GdGaGe2O7 [P21/c] by r²SCAN → gap slope with pressure 38.4 meV/GPa, theoretical gap slope with log volume -5.30 eV, theoretical least direct gap slope with log volume -4.82 eV, log moment slope with log volume 0.01, hydrostatic bulk modulus 138 GPa
YIn$_3$S$_6$ [P2$_1$/m, monoclinic] by r²SCAN → gap slope with pressure 80.9 meV/GPa, theoretical gap slope with log volume -5.59 eV, theoretical least direct gap slope with log volume -5.64 eV, hydrostatic bulk modulus 69.2 GPa
MnHfV$_2$O$_6$ [P1, triclinic] by r2SCAN+U → gap slope with pressure -10.2 meV/GPa, theoretical gap slope with log volume 1.91 eV, theoretical least direct gap slope with log volume 1.90 eV, log moment slope with log volume 0.19, hydrostatic bulk modulus 187 GPa
C₁₁H₁₁CaNO₇ [P1̄, #2] by r2SCAN+rVV10 → gap slope with pressure -95.6 meV/GPa, theoretical gap slope with log volume 1.56 eV, theoretical least direct gap slope with log volume 1.64 eV, hydrostatic bulk modulus 16.3 GPa
SrSnV$_2$O$_8$ [P$\bar{3}$m1, trigonal] by r²SCAN → gap slope with pressure 27.2 meV/GPa, theoretical gap slope with log volume -2.11 eV, theoretical least direct gap slope with log volume -2.06 eV, hydrostatic bulk modulus 77.5 GPa
K$_3$Fe$_2$Se$_4$ [Pnma, orthorhombic] by r2SCAN+rVV10 → gap slope with pressure -1.5 meV/GPa, theoretical gap slope with log volume 0.04 eV, theoretical least direct gap slope with log volume -0.03 eV, log moment slope with log volume 0.09, hydrostatic bulk modulus 24.8 GPa
δ-zinc dicyanoaurate [C2/c, monoclinic] by r²SCAN → gap slope with pressure -613 meV/GPa, theoretical gap slope with log volume 3.59 eV, theoretical least direct gap slope with log volume 3.59 eV, hydrostatic bulk modulus 5.9 GPa [lab value: ZnAu2(CN)4 (P6422): bulk modulus = 16.7 GPa (give or take 1.6, at 298 K)]
Ba$_2$NiTe$_3$O$_{12}$ [R$\bar{3}$m, rhombohedral] by r2SCAN+U → gap slope with pressure 45.9 meV/GPa, theoretical gap slope with log volume -4.26 eV, theoretical least direct gap slope with log volume -4.26 eV, log moment slope with log volume -0.08, hydrostatic bulk modulus 92.8 GPa
LaTiTaO$_6$ [C2, monoclinic] by r²SCAN → gap slope with pressure 2.3 meV/GPa, theoretical gap slope with log volume -0.27 eV, theoretical least direct gap slope with log volume -0.58 eV, hydrostatic bulk modulus 118 GPa
AgInTeS [I212121] by r2SCAN+rVV10 → gap slope with pressure 56.1 meV/GPa, theoretical gap slope with log volume -2.71 eV, theoretical least direct gap slope with log volume -2.71 eV, hydrostatic bulk modulus 48.3 GPa
GaSiTe$_3$ [P$\bar{3}$1m, trigonal] by r2SCAN+rVV10 → gap slope with pressure -106 meV/GPa, theoretical gap slope with log volume 2.54 eV, theoretical least direct gap slope with log volume 0.87 eV, hydrostatic bulk modulus 23.9 GPa
Cu$_2$MgSiS$_4$ [Pmn2$_1$, orthorhombic] by r²SCAN → gap slope with pressure 66.7 meV/GPa, theoretical gap slope with log volume -5.33 eV, theoretical least direct gap slope with log volume -5.33 eV, hydrostatic bulk modulus 79.9 GPa
CsK$_4$CuAs$_2$ [P6$_3$/mmc, hexagonal] by r2SCAN+rVV10 → gap slope with pressure 128 meV/GPa, theoretical gap slope with log volume -2.39 eV, theoretical least direct gap slope with log volume -2.81 eV, hydrostatic bulk modulus 18.6 GPa
Rb$_3$SiF$_7$ [P4/mbm, tetragonal] by r²SCAN → gap slope with pressure 160 meV/GPa, theoretical gap slope with log volume -5.04 eV, theoretical least direct gap slope with log volume -5.04 eV, hydrostatic bulk modulus 31.4 GPa
BaFe(SO$_4$)$_2$ [P$\bar{1}$, triclinic] by r2SCAN+U → gap slope with pressure 7.2 meV/GPa, theoretical gap slope with log volume -0.29 eV, theoretical least direct gap slope with log volume -0.38 eV, log moment slope with log volume 0.01, hydrostatic bulk modulus 40.7 GPa
MnCr$_2$TiSe$_6$ [R3, rhombohedral] by r²SCAN → gap slope with pressure -6.2 meV/GPa, theoretical gap slope with log volume 0.47 eV, theoretical least direct gap slope with log volume 0.86 eV, log moment slope with log volume 0.40, hydrostatic bulk modulus 76.0 GPa
Ca$_5$Se$_4$S [Immm, orthorhombic] by r2SCAN+rVV10 → gap slope with pressure -43.8 meV/GPa, theoretical gap slope with log volume 2.43 eV, theoretical least direct gap slope with log volume 2.04 eV, hydrostatic bulk modulus 55.5 GPa
LiCo(SO$_4$)(OH) [P2$_1$/c, monoclinic] by r2SCAN+U → gap slope with pressure -15.8 meV/GPa, theoretical gap slope with log volume 0.86 eV, theoretical least direct gap slope with log volume 0.81 eV, log moment slope with log volume 0.03, hydrostatic bulk modulus 54.6 GPa
BaCa$_4$Co$_2$N$_4$ [P4/ncc, tetragonal] by r²SCAN → gap slope with pressure 10.1 meV/GPa, theoretical gap slope with log volume -0.70 eV, theoretical least direct gap slope with log volume -0.76 eV, log moment slope with log volume 0.20, hydrostatic bulk modulus 70.1 GPa
Ca2AlNbO6 [I4/m] by r²SCAN → gap slope with pressure 16.2 meV/GPa, theoretical gap slope with log volume -3.02 eV, theoretical least direct gap slope with log volume -3.15 eV, hydrostatic bulk modulus 186 GPa
PbZr$_3$O$_7$ [P2$_1$/m, monoclinic] by r²SCAN → gap slope with pressure 4.7 meV/GPa, theoretical gap slope with log volume -0.62 eV, theoretical least direct gap slope with log volume -1.46 eV, hydrostatic bulk modulus 132 GPa
Ba(OH)Cl·2H2O [P4/nmm] by r2SCAN+rVV10 → gap slope with pressure -52.6 meV/GPa, theoretical gap slope with log volume 1.61 eV, theoretical least direct gap slope with log volume 1.61 eV, hydrostatic bulk modulus 30.6 GPa
Rb$_2$PbO$_3$ [Pnma, orthorhombic] by r²SCAN → gap slope with pressure 50.2 meV/GPa, theoretical gap slope with log volume -2.16 eV, theoretical least direct gap slope with log volume -2.22 eV, hydrostatic bulk modulus 43.0 GPa
LiCa3OsO6 [R-3c] by r²SCAN → gap slope with pressure -13.6 meV/GPa, theoretical gap slope with log volume 1.52 eV, theoretical least direct gap slope with log volume 1.52 eV, log moment slope with log volume 0.16, hydrostatic bulk modulus 112 GPa
BaSbSe$_2$F [P$\bar{1}$, triclinic] by r2SCAN+rVV10 → gap slope with pressure -125 meV/GPa, theoretical gap slope with log volume 3.20 eV, theoretical least direct gap slope with log volume 2.17 eV, hydrostatic bulk modulus 25.6 GPa
C$_3$H$_5$N$_5$ [P2$_1$/c, monoclinic] by r2SCAN+rVV10 → gap slope with pressure -141 meV/GPa, theoretical gap slope with log volume 2.04 eV, theoretical least direct gap slope with log volume 2.05 eV, hydrostatic bulk modulus 14.4 GPa
Lu$_4$Hf$_3$O$_{12}$ [P$\bar{1}$, triclinic] by r²SCAN → gap slope with pressure 6.2 meV/GPa, theoretical gap slope with log volume -1.13 eV, hydrostatic bulk modulus 184 GPa
CaCu3O4 [Pm-3n] by r²SCAN → gap slope with pressure -2.9 meV/GPa, theoretical gap slope with log volume 0.48 eV, theoretical least direct gap slope with log volume 0.08 eV, log moment slope with log volume 0.25, hydrostatic bulk modulus 168 GPa
ZnNiP4O12 [C2/c] by r2SCAN+U → gap slope with pressure 18.3 meV/GPa, theoretical gap slope with log volume -1.28 eV, theoretical least direct gap slope with log volume -1.35 eV, log moment slope with log volume -0.02, hydrostatic bulk modulus 69.7 GPa
Eu2Ti2O7 [Fd-3m] by r²SCAN → gap slope with pressure 6.5 meV/GPa, theoretical gap slope with log volume -1.24 eV, theoretical least direct gap slope with log volume -1.24 eV, log moment slope with log volume 0.17, hydrostatic bulk modulus 191 GPa
MgCdSe$_2$ [Pc, monoclinic] by r2SCAN+rVV10 → gap slope with pressure 57.9 meV/GPa, theoretical gap slope with log volume -2.57 eV, theoretical least direct gap slope with log volume -2.57 eV, hydrostatic bulk modulus 44.3 GPa
spinel magnesium indium oxide by r²SCAN → gap slope with pressure 35.6 meV/GPa, theoretical gap slope with log volume -5.27 eV, theoretical least direct gap slope with log volume -5.27 eV, hydrostatic bulk modulus 148 GPa